Computed values

crystal; space group; system; experimental value; functional; remark; result
polarite (BiPd); -; (001)-plane biaxial strain: +0.5%; unstrained BiPd (orthorhombic, Cmc21): band gap 0 eV (a metal, no gap); PBE; -; computed band gap 0.0 eV
ordered Si0.5Sn0.5; R3m; -; -; PBE; doubtful; electronic density of states near the Fermi level (within about 0.2 eV) 0.095 states/eV per atom
ordered AgCl0.5I0.5; Amm2; -; -; rVV10; doubtful; electronic density of states near the Fermi level (within about 0.2 eV) 0.039 states/eV per atom
RuCoAl2; Fm-3m; -; -; r2SCAN; -; mean atomic volume 12 Å3/atom
EuCaBi; I4/mmm; -; -; SevenNet-0 (machine-learned potential); -; enthalpy of formation -0.8 eV/atom
AgCu7O4; R-3m; -; -; PET-OMat-S+D3(BJ) (machine-learned potential); -; mean atomic volume 13 Å3/atom
strontium zirconate; P4mm; -; SrZrO3 (Pnma): formation enthalpy -1767.3 kJ/mol (298 K); PW91; doubtful: it includes the strain energy of another functional's geometry; enthalpy of formation -3.4 eV/atom
MgAl; R-3m; -; -; PBEsol; -; mean atomic volume 19 Å3/atom
ordered Hf0.5Zr0.5S2; P-4m2; -; -; HSE06@PBE; -; computed band gap 1.8 eV
barium; I4/mmm; -; -; AM05; doubtful: it includes the strain energy of another functional's geometry; total energy with respect to the body-centered cubic phase -4.39 meV per atom
wolframite-type ScTaO4; P2/c; -1.5% biaxial strain in the (001) plane; -; PET-MAD-S 1.6+D3(BJ) (machine-learned potential); -; lowest zone-centre optic mode frequency (negative when imaginary) 113.8 cm⁻¹
indium(I) iodide; Cmcm; -; volume 37.20 Å³/atom (diffraction); PBE; -; mean atomic volume 39 Å3/atom
YAl3B2N6; Cm; -; -; PBEsol; -; enthalpy of formation -0.9 eV/atom
Ni2AsBr; P-4m2; -; -; PBEsol; doubtful; "GH 12.00 GPa; Young's modulus E in the Hill approximation 34.33 GPa; C11 108.3 GPa; C12 39.58 GPa; C13 78.34 GPa; C33 199.7 GPa"
Pb3ZrTi2O9; Pm; under biaxial strain of +3% in the (010) plane, other dimensions fixed; -; PBEsol; -; "mean nearest-neighbor separation 2.023 angstrom; d_min(Ti–first shell) 1.732 angstrom; longest Ti bond length in the first coordination shell 2.359 angstrom"
ordered BaZr0.5Ti0.5O3; Pmm2; uniaxially strained by +0.8% along [100]; -; PET-OMat-S (machine-learned potential); -; mean atomic volume 14 Å3/atom
AlB2-type zirconium diboride; -; -; volume 10.18 Å³/atom (diffraction); PET-OMat-S (machine-learned potential); -; mean atomic volume 10 Å3/atom
NaCl-type titanium monosulfide; -; -; TiS (R-3m): volume 14.86 Å³/atom (diffraction); PBEsol; -; mean atomic volume 15 Å3/atom
BAl2Sb2As; P3m1; -; -; SevenNet-l3i5 (machine-learned potential); -; mean atomic volume 24 Å3/atom
LaCu; Pm-3m; on the lattice of LaAg; -; r2SCAN+rVV10; -; computed band gap 0.0 eV
Au3Cu3Sn5Bi; P3m1; +2.4% biaxial strain in the (0001) plane, other dimensions held; -; LDA; -; electronic density of states near the Fermi level (within about 0.4 eV) 0.380 states/eV per atom
TlAlPAs; P3m1; -; -; PET-OMAD-S (machine-learned potential); -; enthalpy of formation -0.1 eV/atom
ordered Mg0.5Zn0.5In2N2F2; F-43m; -; -; SevenNet-0 (machine-learned potential); -; mean atomic volume 15 Å3/atom
ordered GeMgSe0.5Te1.5; P4/mmm; -; -; PET-OMat-S (machine-learned potential); without LO-TO splitting; highest phonon wavenumber at q = 0 (without LO–TO splitting) 236 cm⁻¹
ordered Si0.5Sn0.5O2; Cmmm; -; -; PBE; -; "lowest zone-centre optic mode frequency (negative when imaginary) 142.2 cm⁻¹; ⟨ε∞⟩ 4.156"
MgZnO2; R3m; -2.4% biaxial strain in the (0001) plane; -; RPBE; -; mean atomic volume 12 Å3/atom
ordered In0.125Ga0.875Se0.5S0.5; Cm; uniaxially strained by -2% along [010]; -; HSE06@PBE; -; computed smallest valence-to-conduction band gap at the same k-point 2.019 eV
TaNb2AsO10; Pm; -; -; r2SCAN; -; CBM effective mass 0.75 m_e
Rh3Cu; Pmmm; -; -; WC; -; "electronic density of states near the Fermi level (within about 0.2 eV) 1.352 states/eV per atom; average electron speed at the Fermi level 2.719 10⁵ m/s"
KLiMoN2; P-4m2; -; -; r2SCAN; -; electronic density of states near the Fermi level (within about 0.2 eV) 0.154 states/eV per atom
ordered Cd0.8Zn0.2Te; Cm; (001)-plane biaxial strain: -1.5%; -; PBEsol; -; mean atomic volume 32 Å3/atom
KTlAl2Cl8; Cmmm; -; -; vdW-DF-cx; without LO-TO splitting; highest phonon wavenumber at q = 0 (without LO–TO splitting) 398 cm⁻¹